Simulation summary

Q: What does MACE-MPA-0 (machine-learned potential) give for LiNa2AgO2 (I4/mmm)?
A: The lowest zone-center optical phonon frequency (negative if imaginary) is 132.5 cm⁻¹.

Q: What does WC give for MgPtGa (P-62m) (remark: doubtful: it includes the strain energy of another functional's geometry)?
A: The energy relative to the I4mm phase is -87.16 meV atom⁻¹.

Q: What does HSE12s give for tetrataenite (NiFe) (strained +6.75% in shear between [001] and [110])?
A: The theoretical VBM–CBM gap is 0.00 eV.

Q: What does HSE06+D3(BJ) give for C17H13F3O5S (P-1) (pressurized to 1 GPa)?
A: The theoretical VBM–CBM gap is 2.33 eV.

Task: estimate the r²SCAN result for Ti6O (P-31c) (+2% equibiaxial strain in (0001), other strain components zero).
Answer: average nearest-neighbor distance 2.110 Å, shortest O nearest-neighbour distance 2.110 Å and maximum distance from O to its first-shell neighbors 2.110 Å

As measured, Ni0.5Mn0.5Al (alloy, Pm-3m) has a saturation moment per atom of 0.385 μB (4 K, vibrating sample magnetometry).
Task: estimate the HSE06 result for MnNiAl2 (P4/mmm).
Answer: magnetic moment 0.88 Bohr magnetons per atom

Task: estimate the r²SCAN result for Mn2CoAuSb2 (P-4m2).
Answer: magnetic moment 1.38 Bohr magnetons per atom

Q: What does HSE06 give for FeCo3Ge (Cmcm) (at 2 GPa)?
A: The magnetic moment is 1.60 Bohr magnetons per atom.